We ran r2SCAN+U on the lithium lanthanum iron oxide LiLa<sub>2</sub>FeO<sub>6</sub> (R-3) and found that its calculated density is 6.43 g/cm³ and its E<sub>hull</sub> (compound itself excluded from the hull) is -29 meV atom⁻¹. When the sodium yttrium rhodium oxide Na<sub>3</sub>Y<sub>2</sub>Rh<sub>9</sub>O<sub>18</sub> (C2/m) is calculated with r²SCAN, the calculated density is 6.44 g/cm³, the E<sub>hull</sub> (compound itself excluded from the hull) is 46 meV atom⁻¹ and the cohesive energy is 5.00 eV per atom. We ran r²SCAN on the sodium niobium nitride NaNbN<sub>2</sub> (Cm) and found that its net spin moment is 0.00 Bohr magnetons per atom. When La2Al (I4/mcm) is calculated with GGA-PBE, the calculated density is 5.62 g/cm³, the E<sub>hull</sub> (compound itself excluded from the hull) is 49 meV atom⁻¹, the cohesive energy is 4.19 eV per atom and the density of states at the Fermi level is 1.16 per eV per atom. When SrAs2 (P21/m) is calculated with HSE, the net spin moment is 0.00 Bohr magnetons per atom. When Cs2CaCl4 (I4/mmm) is calculated with DD-r2SCANH with spin-orbit coupling, the calculated E<sub>g</sub> is 8.61 eV. When KAgI<sub>2</sub> (potassium diiodoargentate) (I4/mcm) is calculated with HSE, the calculated smallest direct band-gap energy E<sub>g</sub>,dir is 3.68 eV and the calculated band-gap energy (incl. SOC) is 3.38 eV. We ran r²SCAN on the thallium antimonide Tl<sub>3</sub>Sb (I4/mmm) and found that its heat of formation is -0.01 eV per atom. We ran r2SCAN+rVV10 on Mg<sub>2</sub>P<sub>2</sub>Se<sub>6</sub> (R-3) and found that its calculated density is 4.06 g/cm³, its E<sub>hull</sub> (compound itself excluded from the hull) is -94 meV atom⁻¹ and its cohesive energy is 3.42 eV per atom. When higher manganese silicide Mn<sub>4</sub>Si<sub>7</sub> is calculated with r²SCAN (remark: the magnetic order is undecided), the largest atom-resolved magnetic moment is 0.67 μB and the saturation magnetization is 0.00 T. We ran HSE on the lead nickel fluoride PbNiF<sub>8</sub> (R-3) and found that its calculated E<sub>g</sub> is 3.26 eV. When Sr<sub>2</sub>Bi<sub>2</sub>ICl (P2<sub>1</sub>/m) is calculated with rev-vdW-DF2, the calculated density is 6.40 g/cm³ and the density of states at the Fermi level is 0.295 per eV per atom. We ran at 0 K, the Pockels tensor on YAlO<sub>3</sub> (yttrium orthoaluminate) (R-3c) and found that its largest clamped electro-optic coefficient is 0.00 pm/V, its maximum clamped EO figure of merit n³r/ε<sub>r</sub> (ε<sub>r</sub> in the field direction) is 0.00 pm/V and its maximum clamped electro-optic figure of merit n³r is 0.0 pm/V. When the Ba-Ca-Ir compound Ba<sub>2</sub>CaIr<sub>4</sub> (Immm) is calculated with r²SCAN, the heat of formation is -0.22 eV per atom. When the lead molybdenum oxide PbMo<sub>2</sub>O<sub>6</sub> (Fm-3m) (wavelength: 633, thickness: 10) is calculated with PBEsol, from the optical spectrum, the intraband plasma frequency is 5.12 eV. We ran PBEsol with the coupling to phonons on BaCuP (P63/mmc) and found that its Sommerfeld constant γ is 1.41 mJ/(mol K²). When the thallium gold telluride TlAuTe<sub>2</sub> (P4/mbm) is calculated with r2SCAN+rVV10, the calculated E<sub>g</sub> is 0.00 eV. We ran r²SCAN on LiMnSb (F-43m) and found that its calculated density is 4.53 g/cm³, its E<sub>hull</sub> (compound itself excluded from the hull) is 37 meV atom⁻¹ and its cohesive energy is 2.91 eV per atom. When TlI (Cmcm) is calculated with HSE, the calculated smallest direct band-gap energy E<sub>g</sub>,dir is 2.65 eV. Measurements on TlI (Cmcm) find a band gap of 2.87 eV (single crystal, 2 K, polarised reflectance). When the cobalt aluminum vanadium oxide CoAlV<sub>2</sub>O<sub>8</sub> (Pm) is calculated with GGA-PBE, the atomic volume is 10.5 Å³/atom. We ran HSE on LiAlH<sub>4</sub> (lithium aluminum hydride) (P2<sub>1</sub>/c) and found that its calculated smallest direct band-gap energy E<sub>g</sub>,dir is 5.49 eV. When ZrTi<sub>4</sub>C<sub>2</sub>N<sub>3</sub> (R-3m) is calculated with GGA-PBEsol, the calculated density is 5.76 g/cm³ and the density of states at the Fermi level is 0.33 per eV per atom. We ran HSE on the potassium gold sulfide KAuS (Cmcm) and found that its calculated smallest direct band-gap energy E<sub>g</sub>,dir is 3.25 eV. When Cd<sub>2</sub>SbI (R-3m) is calculated with r2SCAN+rVV10, the net spin moment is 0.00 Bohr magnetons per atom.